DFT results

Calculations on RbLi3Se2 (#12) with DFT (r2SCAN) yield an average net Bader charge per Rb atom of 0.81 e, an average net Bader charge per Li atom of 0.87 e and an average net Bader charge per Se atom of -1.71 e.

With DFT (r2SCAN), we obtain for CoRh2Pt (#123) a shear modulus G of 125 GPa, an elastic modulus of 320 GPa, a Poisson ratio (ν) of 0.28, a theoretical density of 14 g/cm3, a K of 247 GPa and a universal anisotropic index of 0.55.

Calculations on BaPt3P3 (#223) with DFT (r2SCAN) yield a total DOS at the Fermi energy calculated with SOC of 0.60 per eV per atom.

Calculations on Hf4CTe5 (#12) with DFT (r2SCAN) yield a bare intraband plasma frequency ħω_p of 2.60 eV, a lowest of the three principal unscreened plasma energies of 1.43 eV, an energy of the lowest plasmon mode of 18.26 eV, a fraction of incident sunlight absorbed by an opaque specimen of 59 %, a luminous transmittance of a 10 nm thick film of 41 % and a width of the energy range where the principal components of Re ε differ in sign of 0.00 eV.

Calculations on Cu2SnTe2 (#15) with DFT (r2SCAN) yield a r²SCAN energy gap without spin-orbit interaction of 0.24 eV.

Calculations on La4Ir8P7 (P21/m) with DFT (r2SCAN) yield a ΔHf of -1.15 eV atom⁻¹.

With r2SCAN+rVV10, we obtain for La6P2TeSe3 (#12) a La 5d contribution to N(EF) in states per eV per La atom of 0.57, a La 4f contribution to N(EF) in states per eV per La atom of 0.11, a P 3p contribution to N(EF) in states per eV per P atom of 0.057, a Te 5s contribution to N(EF) in states per eV per Te atom of 0.002, a Te 5p contribution to N(EF) in states per eV per Te atom of 0.048 and a Se 4p contribution to N(EF) in states per eV per Se atom of 0.054.

With r2SCAN+rVV10, we obtain for C12H28BrN (#82) an abs(CQ) for Br of 1.52 MHz and a maximum bromine nuclear quadrupole resonance (NQR) frequency of 0.760 MHz.

With hybrid DFT (HSE06), we obtain for rock-salt GeSe (Fm-3m) a theoretical lowest direct bandgap of 0.15 eV, a theoretical band gap in the presence of spin-orbit coupling of 0.12 eV and a theoretical min. direct gap (incl. SOC) of 0.12 eV. Experiment gives GeSe (Pnma) a smallest direct gap of 1.15 eV (single crystal, room-temperature absorption). Experiment gives GeSe (orthorhombic distorted rocksalt, Pnma) a band gap of 1.1 eV.

With DFT (r2SCAN), we obtain for GeV4Se4S4 (F-43m) a ΔHf of -0.90 eV atom⁻¹.

With r2SCAN+U+rVV10 shifted to the HSE06 gap, we obtain for Mn2PdCl8 (#12) a refractive index at 589 nm at 39° to the c axis of 3.22, a principal refractive index at 589 nm (48° from a) of 2.50 and a refractive index for 589 nm light polarised parallel to the b-axis of 1.98.

Calculations on V2CP MAX phase with DFT (r2SCAN) yield an EFG tensor eigenvalue Vzz for V of 0.84 ×10²¹ V/m², an electric field gradient asymmetry η at the vanadium nucleus of 0.00, an abs(CQ) for V of 1.05 MHz, a maximum vanadium nuclear quadrupole resonance (NQR) frequency of 0.226 MHz, an EFG tensor eigenvalue Vzz for C of 0.39 ×10²¹ V/m² and an electric field gradient asymmetry η at the carbon nucleus of 0.00.

Calculations on TlPu2F7 (#65) with DFT (r2SCAN) yield an effective electron mass in the c direction of 7.2 m_0.

With DFT (r2SCAN), we obtain for SrAg2Zn (Pnma) a real permittivity ε′ at 633 nm of -12 and an ε″(633 nm) of 15.

Calculations on Cs2MnP2Se6 (P21/c) with r2SCAN+rVV10 yield a K0 of 19 GPa.

Calculations on Ni6Sb2P (P-62m) with DFT (r2SCAN) yield an average volume of nickel atoms by Bader partitioning of 11.6 Å3, an average volume of antimony atoms by Bader partitioning of 19.5 Å3 and an average volume of phosphorus atoms by Bader partitioning of 12.4 Å3.

Calculations on NdRh3C (#221) with DFT (r2SCAN) yield a reflectivity (450 nm) of 52 %, a reflectivity (550 nm) of 54 %, a reflectivity (633 nm) of 49 % and a reflectivity (650 nm) of 49 %.

With DFT (r2SCAN), we obtain for Ni4Rh4Ga (I4/mmm) an intraband plasma frequency of 4.46 eV, an rms electron group velocity at EF of 2.76 ×10⁵ m/s, an electrical resistivity times electron MFP of 8.15 ×10⁻¹⁶ Ω m², a minimum unscreened plasma frequency of 4.27 eV, a largest intraband plasma frequency of 4.81 eV and a figure of merit ρλ along the optimal transport axis of 6.79 ×10⁻¹⁶ Ω m².

With r2SCAN with spin–orbit coupling, we obtain for Ti3Pd3Pt2 (Pmmm) a magnetocrystalline anisotropy energy per unit volume of 0.48 MJ/m³ and an anisotropy energy E_ani of 0.12 meV per magnetic atom.

Calculations on CsKNi(CN)4 (#15) with r2SCAN shifted to the HSE06 gap yield a principal refractive index at 589 nm (11° from a) of 1.50, a refractive index for 589 nm light polarised parallel to the b-axis of 1.73 and a refractive index at 589 nm at 23° to the c axis of 1.75.

Calculations on LiAg2AsO4 (#82) with r2SCAN with spin–orbit coupling yield a VB spin splitting of 31 meV and a magnitude of the conduction-band spin splitting of 0.00 meV.

Calculations on SrRhSbO6 (#149) with DFT (r2SCAN) yield an EFG tensor eigenvalue Vzz for Sr of -3.67 ×10²¹ V/m², an electric field gradient asymmetry η at the strontium nucleus of 0.00, an abs(CQ) for Sr of 27.1 MHz, a maximum strontium nuclear quadrupole resonance (NQR) frequency of 4.51 MHz, an EFG tensor eigenvalue Vzz for Rh of -15.9 ×10²¹ V/m² and an electric field gradient asymmetry η at the rhodium nucleus of 0.00.

With hybrid DFT (HSE06), we obtain for Cs3IrH6 (#225) a theoretical band gap of 4.17 eV.

With r2SCAN+rVV10, we obtain for C12H10Br4 (#2) an E above hull of 149 meV atom⁻¹, an E_coh per atom of 4.69 eV atom⁻¹ and a theoretical density of 2.49 g/cm3.